Simulation summary

Q: What does DFT-PBEsol give for monoclinic HfO2?
A: The theoretical energy gap is 3.99 eV.
In the lab, it shows a band gap of 6.0 eV (monoclinic, approximate).

Task: estimate the rSCAN result for FePtNi6 (P4/mmm, #123) ((110) plane strained biaxially by +1%).
Answer: density of states N(E) averaged over approximately E_F ± 0.2 eV 1.021 states/eV per atom, DOS spin polarization near E_F -68.28 % and maximum local spin moment 3.106 μB

Q: What does PBE+U give for melilite-type Sr2MnSi2O7?
A: The lattice parameter a is 8.227 Å and the cell parameter along the c axis is 5.228 Å.
In experiments on it, a = 8.121, c = 5.149 Å (melilite, tetragonal, 10 K, neutron powder diffraction).

Task: estimate the rev-vdW-DF2 result for WMoS2Se2 (P-6m2) (-3.6% biaxial strain in the (0001) plane, other dimensions held).
Answer: minimum optical phonon frequency ω_min at the Γ point (imaginary modes negative) 30.12 cm⁻¹

Q: What does SevenNet-0 (machine-learned potential) give for Li2SrMgP2O8 (P-3, #147) (remark: without LO-TO splitting)?
A: The highest optical phonon frequency at Γ is 1052 cm⁻¹.

Q: What does optB88-vdW give for CdI2-type HfSe2?
A: The E_f is -1.42 eV per atom.

Q: What does vdW-DF-C09 give for a sheet of SnSSe (remark: doubtful)?
A: The electron affinity χ is 5.23 eV.

Task: estimate the PET-OMAD-S (machine-learned potential) result for CoNi3Si4 (Pm, #6).
Answer: volume 11.7 Å³/atom

Task: estimate the PET-MAD-S 1.6 (machine-learned potential) result for GaAlNP (R3m, #160).
Answer: stiffness matrix element C44 55.43 GPa

Q: What does DFT-PBE give for Y3TlZnP4 (P-43m, #215)?
A: The low-frequency dielectric constant is 12.2.

Task: estimate the PBE+D3(BJ) result for SnC (P63mc, #186) (at a pressure of 4 GPa).
Answer: theoretical energy gap 1.21 eV

Q: What does DFT (LDA) give for C40 VSi2?
A: The density of states N(E) averaged over approximately E_F ± 0.2 eV is 0.571 states/eV per atom, the Hill shear modulus is 164.5 GPa, the Young's modulus (Voigt–Reuss–Hill average) is 384.4 GPa, the stiffness matrix element C11 is 407.6 GPa, the stiffness matrix element C12 is 63.27 GPa and the stiffness matrix element C13 is 81.63 GPa.
When VSi2 (P6222) is measured, the shear modulus is 147.9 GPa (single crystal, Hill average of measured single-crystal elastic constants), the Young's modulus is 342.6 GPa (single crystal, Hill average of measured single-crystal elastic constants), the C11 is 357.8 GPa (experimental value quoted from Chu et al. 1996), the C12 is 50.6 GPa (experimental value quoted from Chu et al. 1996) and the C13 is 68.1 GPa (experimental value quoted from Chu et al. 1996).

Q: What does PBE+D3(BJ)+U give for 6H-ZnS (P63mc, #186) (ε_biax = -4.5% in the (0001) plane, all other strains zero)?
A: The orientationally averaged effective hole mass (harmonic average) is 0.478 m_0.
Experiment gives unstrained ZnS (phase not stated) a hole mass of 0.58 m_e.

Q: What does HSE06@PBE give for ordered SnGe0.5Si1.5N4 (Pm, #6) (uniaxially strained by -2.4% along [001])?
A: The theoretical energy gap is 3.21 eV.

Task: estimate the DFT-PBEsol result for AlMoN2 (P63/mmc, #194).
Answer: density of states N(E) averaged over approximately E_F ± 0.2 eV 0.311 states/eV per atom

Q: What does GW (G0W0@PBE) give for SiZrO4 (Cmmm, #65) (at a pressure of 3 GPa)?
A: The theoretical energy gap is 3.29 eV.
As measured, SiZrO4 (I41/amd) at ambient pressure has a band gap of 7.1 eV (estimate from synchrotron-excited luminescence spectra).